DFT results

| Compound | Space group | System | Theory | Computed bandgap [eV] | experiment |
|---|---|---|---|---|---|
| HfSSe | No. 156 | -1.2% isotropic strain within the (0001) plane | HSE06 hybrid DFT | 1.0 | - |
| Ti₂V₂CN | No. 12 | -0.5% isotropic strain within the (001) plane | DFT (PBEsol) | 0.0 | - |
| ordered In₀.₅Al₀.₅N | No. 156 | under uniaxial strain of +1% in the [0001] direction | DFT (PBE) | 0.9 | In0.5Al0.5N (alloy, wurtzite, P63mc): optical gap 2.56 eV (film, sputtered on sapphire, degenerate n-type 10^20-10^21 cm-3, Burstein-Moss shifted) |
| indium gallium aluminum nitride In₂GaAlN₄ | No. 82 | +3% [100]/[001] shear strain | HSE06@PBE | 2.0 | - |
| cotunnite (PbCl2) | Pnma | -0.8% uniaxial strain along [100] | HSE06@PBE | 4.7 | unstrained PbCl2 (orthorhombic, Pnma): band gap 4.88 eV (298 K) |
| In₄P₂AsSb | No. 115 | +1.5% isotropic strain within the (001) plane | PBE+D3(BJ) | 0.0 | - |
| sodium chromium oxide NaCrO₂ | No. 12 | - | LDA+U | 2.4 | - |
| anti-K2NiF4-type Ca₄As₂O | - | +2% axial strain along [001] at fixed cross-section | HSE06@PBE | 2.2 | - |
| aluminum gallium oxide AlGaO₃ | No. 155 | - | HSE06@PBE | 5.9 | AlGaO3 (alloy, R-3c): band gap 6.45 eV (film, XPS energy-loss onset) |
| rock-salt ZnO | Fm-3m | +4.5% shear strain between [110] and [001] | DFT (PBE) | 0.6 | unstrained ZnO (P63mc): band gap 3.2 eV (300 K) |
| VWGe₂Si₂ | No. 123 | biaxially strained by +2% in the (001) plane, cell otherwise fixed | DFT-LDA | 0.0 | - |
| indium gallium zinc oxide InGaZnO₄ | No. 160 | under uniaxial strain of -1.5% in the [11̄00] direction | DFT (PBE) | 1.1 | unstrained InGaZnO4 (R-3m): band gap 3.27 eV (powder, optical gap) |